At the GGA-PBE level, CaCuH3 (Pm-3m) shows an E_f of -0.29 eV per atom.

According to r2SCAN meta-GGA, CaHgO2 (R-3m) has an electron band mass of 0.64 mₑ.

According to GGA-PBEsol, Ba2CaSi (P4/nmm) has a logarithmic average phonon frequency ω_log of 6.8 meV and a twice the first moment of the Eliashberg function α²F(ω) of 23 meV².

According to r2SCAN+rVV10, Pb4HgTe5 (P3m1) has a magnetic moment per atom of 0.00 μB per atom.

At the HSE06 hybrid DFT level, RbSc5Te8 (C2/m) shows a calculated lowest direct bandgap of 1.17 eV and a calculated band-gap energy (incl. SOC) of 0.71 eV.

According to r2SCAN, of the electrons alone, at long wavelengths, γ-copper monoiodide (F-43m) has an index of refraction of 2.387 and a birefringence δ of 0.000. Experiment gives it a refractive index of 2.346 (at 589.3 nm).

According to r2SCAN meta-GGA, LiTi2N3 (Immm) (remark: without LO-TO splitting) has a highest optical phonon frequency at Γ of 691 1/cm.

At the r2SCAN+rVV10 level, Hf2BCl2 (R-3m) shows an E_f of -1.48 eV per atom.

At the r2SCAN+rVV10 level, Si5B2O13 (C2) shows a calculated energy band gap of 6.50 eV.

At the r2SCAN meta-GGA level, NbSeI (F-43m) shows a highest hole effective mass in any crystal direction of 13.25 mₑ, a splitting between the top two valence bands at the VBM of 0.21 eV, a smallest splitting between the lowest and next conduction bands near the conduction band minimum of 0.18 eV and a minimum splitting between the top two valence bands near the VBM of 0.00 eV.

According to HSE06 hybrid DFT, ZnSnGeO5 (C2/c) has a calculated energy band gap of 3.83 eV.

At the r2SCAN meta-GGA level, double perovskite caesium sodium bismuth chloride shows a volume of 32.2 Å³/atom. In experiments on Cs2NaBiCl6 (Fm-3m), the volume is 31.87 Å³/atom (298 K, diffraction).